First-principles data

| formula | symmetry | system | method | result | measured |
|---|---|---|---|---|---|
| LaCoSi2 (131) surface | Cmcm | - | DFT-r2SCAN | surface formation energy 1.24 J/m^2 | - |
| o-LiMnO2 | - | neutral V_O defect | r2SCAN+U | total magnetic moment change ΔM upon vacancy formation 0.00 μ_B | - |
| Tl2BaF4 | I4/mmm | - | evGW0 from PBE | lowest direct quasiparticle bandgap at the evGW₀ level 6.10 eV | - |
| Y2Pd2Cd | P4/mbm | - | BEEF-vdW | net magnetization 0.00 μB per atom | - |
| YBiO2Br2 | Pmma | - | DFT-PBEsol | calculated lowest direct bandgap 3.60 eV | - |
| ZnAl2O4 spinel | - | - | DFT-r2SCAN | D_calc 4.62 g cm⁻³; energy above the convex hull of competing phases -66 meV/atom; cohesive energy 5.75 eV atom⁻¹ | density 4.607 g/cm³ (spinel, calculated from cell) |
| LuTa7Ru2 | P4/mmm | non-spin-polarized | DFT-r2SCAN | E_form -0.25 eV atom⁻¹ | - |
| 2H-TaS2 | P63/mmc | - | rev-vdW-DF2 | cell volume per atom 19.1 Å³/atom | volume 19.18 Å³/atom (diffraction) |